First-principles data

[HSE06] mackinawite (ferrous sulfide) [P4/nmm]: computed bandgap energy = 0.00 eV; vs experiment: FeS (phase not stated): band gap 0.1 eV
[WC] caesium silver bismuth chloride double perovskite: computed bandgap energy = 1.72 eV; vs experiment: band gap 2.77 eV (cubic double perovskite, powder, optical absorption)
[HSE06@PBE] NaCl-type sodium hydride, -1.2% uniaxial strain along [001]: computed bandgap energy = 4.86 eV
[GW (G0W0@PBE)] CsLiS [P6₃/mmc]: computed bandgap energy = 3.92 eV
[revPBE] Na₂PdC₂ [P3̄m1]: computed bandgap energy = 0.82 eV; vs experiment: smallest direct gap 2.09 eV (powder, diffuse reflectance)
[LDA (VWN)] Nb₂W₂Mo [I4/mmm], +4.5% biaxial strain in the (001) plane, other dimensions held: computed bandgap energy = 0.00 eV
[r²SCAN+D3(BJ)] wurtzite AlAs [P63mc]: computed bandgap energy = 2.12 eV; vs experiment: AlAs (F-43m): band gap 2.15 eV (300 K)
[HSE06] copper(II) oxide [P4₂/mmc], on the lattice of AgO: computed bandgap energy = 0.00 eV
[PBE] calcium zirconium oxide [P4mm]: computed bandgap energy = 3.48 eV
[PBEsol] Ta₃TiSi₈ [C222]: computed bandgap energy = 0.00 eV
[optB88-vdW] ZrSi₅C₆ [P3m1]: computed bandgap energy = 0.72 eV
[HSE06@PBE] ordered SrZr₀.₅Hf₀.₅O₃ [Cm]: computed bandgap energy = 5.49 eV